Calculations on PtP₂S₆ (C2) with vdW-DF3-opt2 yield a mean atomic volume of 20.5 Å3/atom. With HSE06, we obtain for Cs2HfS3 (Cmcm) a mean atomic volume of 34.0 Å3/atom. With r2SCAN, we obtain for TiTa2Al2C4 (R-3m) a mean atomic volume of 11.6 Å3/atom. With PBE, we obtain for rammelsbergite (NiAs2) (Pnnm) a mean atomic volume of 16.7 Å3/atom. Measurements on it find a volume of 16.29 Å³/atom (diffraction).